Simulation summary

DFT (r2SCAN) predicts that cubic Ga<sub>4</sub>Sb<sub>3</sub>P (space group No. 215) has a formation energy of -0.25 eV atom⁻¹.
DFT-PBE gives tetragonal GaScN<sub>2</sub> (space group No. 115) a formation energy of -1.13 eV atom⁻¹.
PET-MAD-S 1.6 (machine-learned potential) gives orthorhombic TlIn (space group No. 74) a formation energy of 0.02 eV atom⁻¹.
MACE-MPA-0+D3(BJ) (machine-learned potential) gives tetragonal Sn<sub>2</sub>GeSiO<sub>8</sub> (space group No. 82) a formation energy of -2.06 eV atom⁻¹.
MACE-MPA-0 (machine-learned potential) gives K3PCl6 (space group Fm-3m) a formation energy of -1.43 eV atom⁻¹.
DFT-PBE predicts that monoclinic Cd<sub>2</sub>SSe (space group No. 8) has a formation energy of -0.65 eV atom⁻¹.
DFT-PBE predicts that rhombohedral Na<sub>2</sub>TaNbO<sub>6</sub> (space group No. 148) has a formation energy of -2.57 eV atom⁻¹.
DFT (r2SCAN) predicts that tetragonal Sr<sub>3</sub>Ti<sub>2</sub>NbO<sub>9</sub> (space group No. 123) (remark: doubtful: it includes the strain energy of another functional's geometry) has a formation energy of -3.34 eV atom⁻¹.
DFT (r2SCAN) predicts that rhombohedral InGa<sub>2</sub>AlO<sub>6</sub> (space group No. 146) has a formation energy of -2.29 eV atom⁻¹.
DFT (r2SCAN) predicts that In2GaP2As (space group P3m1) has a formation energy of -0.40 eV atom⁻¹.
PET-OMat-S+D3(BJ) (machine-learned potential) predicts that trigonal InAlSb<sub>2</sub> (space group No. 156) has a formation energy of -0.03 eV atom⁻¹.
revPBE gives cubic Mn<sub>3</sub>InC (space group No. 221) (remark: doubtful) a formation energy of -0.02 eV atom⁻¹.
MACE-MPA-0 (machine-learned potential) gives Al2GaAs3 (space group Imm2) a formation energy of -0.44 eV atom⁻¹.
PET-MAD-S 1.6 (machine-learned potential) gives trigonal Cd<sub>3</sub>Mg<sub>5</sub>S<sub>8</sub> (space group No. 156) a formation energy of -1.36 eV atom⁻¹.
MACE-MPA-0 (machine-learned potential) gives trigonal PbMn<sub>5</sub>SeTe<sub>5</sub> (space group No. 156) a formation energy of -0.19 eV atom⁻¹.
In the lab, SiSe2 (Ibam) shows a formation enthalpy of -180 kJ/mol (298 K, thermochemical tables). DFT-PBEsol gives hexagonal SiSe<sub>2</sub> (space group No. 180) a formation energy of -0.16 eV atom⁻¹.